Calculated properties

Q: What does PBE give for the (0001) surface of hexagonal WSi2 (P6222) (6.6 Å film)?
A: The E_vac − E_F is 4.32 eV.
Measurements on WSi2 (I4/mmm) find a work function of 4.7 eV (approximate mid-value of reported values).

Task: estimate the PBEsol result for a two-dimensional structure of MgFeClI₃.
Answer: E_vac − E_F 4.95 eV

Q: What does PBE give for a sheet of WSSe (R3m) (1 layer)?
A: The computed bandgap energy is 1.82 eV.
Measurements on WSSe (R3m) find an optical gap of 1.84 eV (film, 1 layer, photoluminescence band centre).

Task: estimate the PBE result for a (112̄0) slab of cadmium zinc sulfide (Cd₂ZnS₃) (P3m1) (t_film = 6.1 Å).
Answer: computed bandgap energy 1.90 eV

Q: What does r2SCAN+rVV10 give for SnO (Pnma)?
A: The atomic volume is 19.3 Å3/atom.
Measurements on SnO (P4/nmm) find a volume of 18.13 Å³/atom (296 K, diffraction).

Q: What does PET-OMat-S (machine-learned potential) give for ZrGeO₄ (I4₁/a)?
A: The atomic volume is 10.8 Å3/atom.
Experimentally, it has a volume of 10.41 Å³/atom (diffraction).

Q: What does r2SCAN give for the (10-10) surface of TaNbC2 (R-3m) (5.4 Å film) (remark: doubtful: it includes the strain energy of another functional's geometry)?
A: The surface formation energy is 3.36 J/m².

Task: estimate the rSCAN result for a neutral P vacancy defect in Mg₄P₂Se (P4/mmm) (28-atom cell, chemical potentials of the pure elements) (remark: doubtful: it includes the strain energy of another functional's geometry).
Answer: formation enthalpy 0.11 eV

Q: What does PBE give for a neutral O vacancy defect (site 4 of 8) in Ti₃GeO₈ (Cm) (36-atom cell, chemical potentials of the pure elements) (remark: doubtful: it includes the strain energy of another functional's geometry)?
A: The formation enthalpy is 3.69 eV.

Q: What does PBEsol give for FeNiB (Ima2)?
A: The density of states within about 0.2 eV of the Fermi energy is 0.783 states/eV per atom, the spin polarization near E_F is -33.99 % and the highest spin moment of any atom is 1.762 Bohr magnetons.

Task: estimate the PBE+D3(BJ) result for a two-dimensional structure of lithium gallium chloride (LiGaCl₄) (C2/m) (number of layers: 2).
Answer: cleavage energy 0.20 J/m²

Task: estimate the PET-OMat-S (machine-learned potential) result for a two-dimensional structure of vanadium molybdenum rhenium sulfide (V₂MoReS₈).
Answer: ΔE_f -0.85 eV per atom

Task: estimate the HSE06@PBE result for hafnium zirconium selenide (Hf₂ZrSe₆) (C2/m).
Answer: computed minimum vertical band gap 1.235 eV

Task: estimate the MACE-MPA-0 (machine-learned potential) result for a Pd-for-Cu substitution in CoCuAl intermetallic (F4̄3m) (on 1 of 8 sublattice sites).
Answer: substitution energy -0.66 eV

Task: estimate the LDA result for a (112̄0) slab of Ge₃SSeTe (P3m1) (t_film = 4.0 Å).
Answer: ionization energy 4.98 eV

Q: What does GLLB-SC give for Sn₂AsBr (Pmn2₁)?
A: The directionally averaged hole effective mass (harmonic mean) is 0.315 mₑ.

Task: estimate the r2SCAN result for demicheleite-(I) (BiSI).
Answer: computed minimum vertical band gap 2.193 eV
Experiment gives it a smallest direct gap of 1.63 eV (room-temperature photoluminescence peak).

Task: estimate the r2SCAN result for niobium tantalum vanadium selenide (NbTa₂VSe₈) (P1̄) (remark: not the ground state).
Answer: ΔE_f -0.80 eV per atom

Task: estimate the MEAM (force field) result for a (100) slab of Mn₂Fe₃ intermetallic (C2/m) (t_film = 10.4 Å).
Answer: surface formation energy 1.94 J/m²

Task: estimate the PBE result for a (112̄0) slab of cobalt nickel silicide (CoNiSi₄) (R3̄m) (t_film = 5.7 Å).
Answer: mean nearest-neighbour (NN) spacing 2.313 Å, extent of the slab's atomic coordinates along the surface normal 3.874 Å and min. internuclear distance 2.296 Å

Task: estimate the PBE result for the (100) surface of GaAl2P3 (I-4m2) (7.7 Å film).
Answer: electron affinity χ 4.26 eV

Q: What does PET-OMat-S (machine-learned potential) give for Pb3SSeTe (Imm2)?
A: The ΔE_f is -0.49 eV per atom.

Task: estimate the r2SCAN result for a (110) slab of Li₃In intermetallic (Fm3̄m) (t_film = 9.4 Å).
Answer: E_vac − E_F 3.65 eV

Task: estimate the PET-OMat-S (machine-learned potential) result for Fe2P-type Co₂P.
Answer: ΔE_f -0.52 eV per atom
In the lab, Co2P (Pnma) shows a formation enthalpy of -45 kcal/mol (298 K).